Calculated properties

HSE run on Cs2HgSnSe4 (I-42m) finished: calculated direct band gap = 2.40 eV, calculated Eg (with SOC) = 2.26 eV
HSE run on rhombohedral perovskite BiAlO3 finished: calculated direct band gap = 4.08 eV
HSE run on SnO2 (I-42d) finished: calculated direct band gap = 4.01 eV; vs expt.: SnO2 (rutile, P42/mnm): band gap = 3.7 eV
HSE run on Tl2Te3 (C2/c) finished: calculated direct band gap = 1.18 eV, calculated Eg (with SOC) = 0.84 eV; vs expt.: band gap = 0.7 eV (single crystal, conductivity and Hall effect), band gap = 0.7 eV
r²SCAN+U run on Ba8Mn8O23 (Cm) finished: calculated direct band gap = 1.38 eV, calculated Eg (with SOC) = 1.37 eV
HSE run on AlTiNbO6 (Pc) finished: calculated direct band gap = 3.78 eV
HSE run on ordered Al2CSe0.5S0.5 (I-4) finished: calculated direct band gap = 2.28 eV
HSE run on NaScSi2O6 (C2/c) finished: calculated direct band gap = 7.25 eV
r²SCAN run on gadolinium orthoferrite (GdFeO3) finished: calculated direct band gap = 1.67 eV, calculated Eg (with SOC) = 1.67 eV; vs expt.: band gap = 2.18 eV (powder, UV-vis diffuse reflectance), band gap = 2.21 eV (powder, UV-vis absorption)
HSE run on Ti2Sn3O10 (P-421m) finished: calculated direct band gap = 3.46 eV, volumetric mass density = 5.98 g/cm3, ΔE vs. competing phases = 31 meV per atom
r²SCAN+rVV10 run on Hg3BeTe4 (P-43m) finished: calculated direct band gap = 0.52 eV
r²SCAN+U run on CaVO2 (R-3m) finished: calculated direct band gap = 2.58 eV
HSE run on rock-salt SrSe (Fm-3m) finished: calculated direct band gap = 3.74 eV; vs expt.: smallest direct gap = 4.47 eV (NaCl type, single crystal, 2 K, direct gap at X point)
HSE run on alpha-Ga2O3 finished: calculated direct band gap = 4.89 eV, volumetric mass density = 6.47 g/cm3, ΔE vs. competing phases = 29 meV per atom; vs expt.: smallest direct gap = 5.32 eV (corundum), density = 6.44 g/cm³ (corundum, calculated from unit cell)
HSE run on CrP2O6 (C2/c) finished: calculated direct band gap = 3.69 eV, volumetric mass density = 3.20 g/cm3, ΔE vs. competing phases = 72 meV per atom
HSE run on Sr2MoO5 (P1) finished: calculated direct band gap = 3.62 eV, volumetric mass density = 4.39 g/cm3, ΔE vs. competing phases = 45 meV per atom